[LDA] tetragonal SnO, ultrathin sheet, 1 layer: calculated bandgap = 2.95 eV; vs measured: SnO (P4/nmm): optical gap = 4.2 eV (nanostructure, 1 layer, electron energy-loss onset)
[LDA] CdMgSSe (space group #156), neutral cadmium-site vacancy, 36-atom cell (remark: doubtful: the moment doesn't fit the electron count, so bands are partly filled on this k-mesh): total magnetic moment per cell = 0.929 μB, largest atomic spin magnetic moment = 0.178 μB
[HSE06@PBE] BN (space group P-6m2), sheet, 2 layers (remark: doubtful): ionization potential = 6.68 eV
[GGA-PBEsol] (11-20) Hf2N2S surface (space group #194), 7.1 Å film: surface formation energy = 1.68 J m⁻²
[GGA-PBEsol] IrAl (space group P3m1), Cd substituting for Al (site 2 of 4), under -3% of biaxial strain in the (0001) plane, 1 in 16: electronic density of states near the Fermi level (within about 0.4 eV) = 0.555 states/eV per atom
[GGA-PBE] Sn4KP3O12 (space group #161) (remark: doubtful: the result may have an error that comes from the set-up or the analysis): CBM effective mass = 3.13 m_e
[r²SCAN] In2Ga5P7 (space group Imm2), Hg substituting for Ga (site 1 of 3), 10% Hg: a-axis lattice constant = 3.966 Å, cell length b = 27.97 Å, c lattice constant = 5.559 Å, ⟨d⟩ from the doped site to its 4 NNs = 2.509 Å, volumetric strain based on volume per atom = 1.410 %
[GGA-PBE] (11-20) ZnSiP2 surface (space group #156), 5.7 Å film: mean distance to the closest neighbouring atom = 2.237 Å, geometric slab thickness excluding atomic radii = 4.362 Å, smallest interatomic separation = 2.141 Å
[GGA-PBE] A15 Ta3Si (space group #223), bismuth dopant on a silicon site, 12.5% Bi (remark: doubtful): electronic density of states near the Fermi level (within about 0.4 eV) = 0.820 states/eV per atom
[LDA] SbGaSe2Te (space group #160): electronic density of states near the Fermi level (within about 0.2 eV) = 0.173 states/eV per atom
[GGA-PBE] strontium titanium tantalum oxide (Sr2TiTaO6) (space group #123), bismuth dopant on a strontium site, 25% Bi: electronic density of states near the Fermi level (within about 0.4 eV) = 0.366 states/eV per atom
[GGA-PBEsol] intermetallic Ca4Li7Al (space group #10): calculated bandgap = 0.00 eV
[HSE06] PtPdTe4O10 (space group #2), ultrathin sheet, 1 layer: calculated minimum direct band gap = 1.583 eV
[PBE+D3(BJ)] Ga2TeSe (space group #156), neutral tellurium-site vacancy (site 2 of 2), 32-atom cell: average nearest-neighbor outward relaxation at the defect site = -0.296 Å, maximum host-atom displacement = 0.310 Å
[GGA-PBE] SiC7 (space group #111), germanium dopant on a silicon site, under -1% of biaxial strain in the (001) plane, 1 in 4: calculated largest eigenvalue gap in the neighborhood of the Fermi level = 2.418 eV, calculated HOMO-LUMO gap = 2.418 eV
[r²SCAN+D3(BJ)] SnGeBi4Se8 (space group #8), ultrathin sheet, 1 layer: cleaving energy = 0.34 J m⁻²